At the PBE+D3(BJ) level, Pb3S4Se4Zr (P3m1, No. 156) shows a density of states within about 0.4 eV of the Fermi energy of 0.412 states/eV per atom. At the PBE+U level, AlF6LiMn (P321, No. 150) shows a max. atomic spin moment ms of 4.690 μ_B. According to PBEsol, WC-type niobium(III) nitride (uniaxial strain ∥ [0001]: +2%) has a density of states within about 0.2 eV of the Fermi energy of 0.104 states/eV per atom, an E_strained − E_unstrained of 9.349 meV atom⁻¹ and a uniaxial stress (tension positive) of 14.48 GPa. According to GFN1-xTB (tight binding), α-trisilicon tetranitride (P31c, No. 159) (biaxially strained by -1.2% in the (0001) plane) has a volume of 11.3 Å³/atom. In the lab, unstrained Si3N4 (P31c) shows a volume of 10.49 Å³/atom (diffraction). According to GFN1-xTB (tight binding), ordered Ge0.5Si2.5N4 (Pm, No. 6) has a me* of 0.89 m0. According to r2SCAN, ordered PtSi0.75Ge0.25 (Pm, No. 6) (biaxially strained by -3% in the (001) plane) has a maximum distance from Pt to its first-shell neighbors of 3.034 Å and a strain along the (001) plane normal of 3.068 %. At the LDA level, ceria (CeO2) (Fm-3m) (remark: without LO-TO splitting) shows a highest-frequency Γ mode without LO–TO splitting of 445 cm-1. In experiments on it, the highest zone-centre phonon is 465 cm⁻¹ (fluorite). At the PBEsol level, La2SSe2 (P-6m2, No. 187) (biaxially strained by -1.5% in the (10-10) plane) shows a calculated band-gap energy of 1.20 eV.